Q: What does HSE06+D3 give for trigonal Sr2CdBr6 (P-31m, trigonal) (under an applied pressure of 1.5 GPa)?
A: The atomic volume is 32.4 A^3/atom.

Q: What does HSE03 give for CuAl2-type Fe2B?
A: The atomic volume is 9.5 A^3/atom.
When it is measured, the volume is 9.24 Å³/atom (diffraction).

Q: What does PET-OMat-S (machine-learned potential) give for tetragonal Al2CTe (I-42d, tetragonal)?
A: The atomic volume is 18.9 A^3/atom.

Q: What does PET-MAD-S 1.6 (machine-learned potential) give for monoclinic AuSn2Bi3 (Cc, monoclinic)?
A: The atomic volume is 37.8 A^3/atom.